DFT results

* SbTe (P-3m1), beryllium replacing antimony ($\mathrm{Be_{Sb}}$) (site 2 of 3), 1 out of 18: optPBE-vdW calculated widest gap near the Fermi level 0.244 eV, calculated gap between filled and empty levels 0.000 eV
* MgCdZn$_{4}$S$_{6}$ (magnesium cadmium zinc sulfide) (R3m): HSE calculated widest gap near the Fermi level 2.819 eV, calculated gap between filled and empty levels 2.819 eV
* Cd$_{5}$ZnSe$_{6}$ (cadmium zinc selenide) (P1), gold replacing cadmium ($\mathrm{Au_{Cd}}$) (site 1 of 5), 1 out of 10: HSE calculated widest gap near the Fermi level 1.041 eV, calculated gap between filled and empty levels 0.000 eV
* Al5Sb3Te3 (Pmm2), neutral Al vacancy (next to 4 Sb), 44-atom cell: MGGAC calculated widest gap near the Fermi level 1.721 eV, calculated gap between filled and empty levels 0.000 eV
* Ga2SSe2 (Cc), neutral Se vacancy (site 1 of 2), 30-atom cell: LDA calculated widest gap near the Fermi level 1.324 eV, calculated gap between filled and empty levels 1.324 eV
* CaLa$_{2}$ThN$_{4}$ (calcium lanthanum thorium nitride) (I4/mmm), cerium replacing thorium ($\mathrm{Ce_{Th}}$), 1 out of 4: HSE calculated widest gap near the Fermi level 1.128 eV, calculated gap between filled and empty levels 1.128 eV
* MnGa2Se4 (I-4), Al substituting for Mn, 1 in 5: HSE calculated widest gap near the Fermi level 2.089 eV, largest spin moment on one atom 4.438 μB [experiment: undoped MnGa2Se4 (defective chalcopyrite, I-4): band gap = 2.67 eV (single crystal, 0 K, temperature-dependent optical absorption)]
* MgGa$_{2}$SnAs$_{4}$ (magnesium gallium tin arsenide) (I-42m), thallium replacing gallium ($\mathrm{Tl_{Ga}}$), 1 out of 8: HSE calculated widest gap near the Fermi level 0.978 eV, calculated gap between filled and empty levels 0.978 eV
* HfZrS$_{2}$Se$_{2}$ (P2/m), phosphorus replacing selenium ($\mathrm{P_{Se}}$) (next to 3 Zr), 1 out of 8: r²SCAN+D3(BJ) calculated widest gap near the Fermi level 0.456 eV, calculated gap between filled and empty levels 0.000 eV
* MgSnGe$_{2}$O$_{6}$ (R3), bismuth replacing germanium ($\mathrm{Bi_{Ge}}$) (site 2 of 2), 1 out of 8: WC calculated widest gap near the Fermi level 2.062 eV, calculated gap between filled and empty levels 0.000 eV
* Li2MnI5 (Cm), neutral Li vacancy, 32-atom cell: r²SCAN (remark: doubtful: the moment doesn't fit the electron count, so bands are partly filled on this k-mesh) calculated widest gap near the Fermi level 1.037 eV, calculated gap between filled and empty levels 0.000 eV
* Al$_{6}$AsSb$_{5}$ (Pmm2), magnesium replacing aluminum ($\mathrm{Mg_{Al}}$) (site 2 of 4), 1 out of 24: GGA-PBEsol calculated widest gap near the Fermi level 0.673 eV, calculated gap between filled and empty levels 0.000 eV